LDA+U predicts that rutile zinc fluoride (#136) has a calculated Eg of 4.16 eV. When it is measured, the band gap is 7.0 eV.

DFT (PBE) gives rhombohedral cadmium metastannate (CdSnO3) (#155) (under biaxial strain of +2% in the (11-20) plane) (remark: doubtful: the gap is so narrow that the bands may be inverted) a hole eff. mass (directional harmonic avg.) of 1.465 m₀.

rigid-ion Morse (force field) predicts that orthorhombic barium titanate (BaTiO3) (#38) (ε_biax = +1.5% in the (010) plane, all other strains zero) (remark: doubtful) has an E_strained − E_unstrained of 6.857 meV atom⁻¹ and a half-trace of the in-plane stress tensor (compression negative) of 5.517 GPa.

DFT (PBEsol) predicts that tetragonal bismuth oxysulfide (Bi2O2S) (#139) has a lowest zone-centre optic mode frequency (negative when imaginary) of 57.33 cm⁻¹.

PBE0@PBE predicts that orthorhombic Ba1 O6 Sr1 Zr2 (#38) (uniaxial strain ε = -1.5% along [010]) has a calculated minimum direct band gap of 6.040 eV.

DFT (PBEsol) gives RbMgBi (P4/nmm) (on the lattice of KMgBi) a Debye temperature (elastic) of 161.5 K.

HSE06 hybrid DFT predicts that rhombohedral Bi2 Ge1 Te4 (#166) has a calculated minimum direct band gap of 0.860 eV. In experiments on Bi2 Ge1 Te4 (R-3m), the optical gap is 0.23 eV (298 K).

PET-OMat-S (machine-learned potential) gives orthorhombic Al5 Ta3 (#47) (ε_biax = +2% in the (001) plane, all other strains zero) an E_strained − E_unstrained of 11.55 meV atom⁻¹ and a half-trace of the in-plane stress tensor (compression negative) of 5.482 GPa.

DFT (PBEsol) predicts that monoclinic ordered Nb0.25Ta0.75O2 (#8) has a volumetric mass density of 8.209 g cm⁻³, a mean nearest-neighbor separation of 1.956 angstrom, a lattice constant a of 12.20 angstrom, a cell length b of 4.069 angstrom, a lattice parameter c of 6.533 angstrom and a β angle of the conventional unit cell of 107.7 deg.

r²SCANh predicts that cubic Hf1 O6 Sr2 Zr1 (#225) (at p = 5 GPa) has a calculated Eg of 5.02 eV.

DFT (PBEsol) gives cubic Fe5 Ti3 (#229) (ε_biax = -3% in the (001) plane, all other strains zero) (remark: doubtful) an E_strained − E_unstrained of 38.08 meV atom⁻¹.

r2SCAN meta-GGA gives Rb5AgTe3 (P-62m) (at 1 GPa) a lattice constant a of 9.600 angstrom, a lattice parameter c of 5.034 angstrom, a volumetric mass density of 3.794 g cm⁻³, a mean nearest-neighbor separation of 3.212 angstrom, a shortest Te–neighbor distance in the first coordination shell of 2.782 angstrom and a distance from Te to its farthest first-shell neighbor of 2.782 angstrom.

HSE06 hybrid DFT predicts that orthorhombic ordered Hf0.5Ti0.5O2 (#47) has a calculated minimum direct band gap of 3.396 eV.

DFT-LDA gives rhombohedral B2 Ga3 N1 P4 (#160) ([0001], [11-20] shear strain component = +4.5%) an E_strained − E_unstrained of 6.139 meV atom⁻¹ and a shearing stress (τ) of 2.920 GPa.

DFT (PBE) predicts that gallium antimonide (GaSb) has an atomic volume of 29.9 Å³/atom.

DFT (PBEsol) predicts that spinel MgIn2O4 (Fd-3m) has an atomic volume of 12.8 Å³/atom.

DFT (PBE) predicts that rhombohedral Hf1 O6 Pb2 Sn1 (#160) has a heat of formation of -2.00 eV/atom.

HSE06@PBE gives tetragonal lanthanum oxyfluoride (#129) a calculated minimum direct band gap of 7.240 eV.

DFT (PBE) predicts that tetragonal N2 Nb1 Zr1 (#123) (ε_biax = -3.6% in the (110) plane, all other strains zero) has a lowest zone-centre optic mode frequency (negative when imaginary) of 137.8 cm⁻¹.

SCAN gives B2 TiCo (#221) (remark: doubtful) a N(E) within ~0.2 eV of EF of 1.435 states/eV per atom and a Fermi velocity averaged over the Fermi surface of 3.056 10⁵ m/s.

DFT (PBEsol) predicts that MgZnCu (Imma) has a calculated Eg of 0.00 eV.

r2SCAN meta-GGA predicts that cubic potassium tantalate (initial space group P4/mbm) has a heat of formation of -2.95 eV/atom. Measurements on it find a formation enthalpy of -1408 kJ/mol (perovskite, powder, calorimetry).

DFT (PBE) predicts that wurtzite zinc telluride has a lattice constant a of 4.360 angstrom, a lattice parameter c of 7.172 angstrom, a volumetric mass density of 5.428 g cm⁻³, a mean nearest-neighbor separation of 2.675 angstrom and a smallest separation between any zinc atom and another atom of 2.675 angstrom. Measurements on it find a = 4.31, c = 7.09 Å (wurtzite, 298 K). Measurements on ZnTe (zincblende, F-43m) find a density of 5.636 g/cm³.

DFT (PBEsol) predicts that tetragonal C3 Ge1 Sn4 (#115) has a volumetric mass density of 6.518 g cm⁻³, a mean nearest-neighbor separation of 2.259 angstrom, a lattice constant a of 3.713 angstrom, a lattice parameter c of 10.78 angstrom and a first-shell ⟨d⟩ at the Sn site of 2.217 angstrom.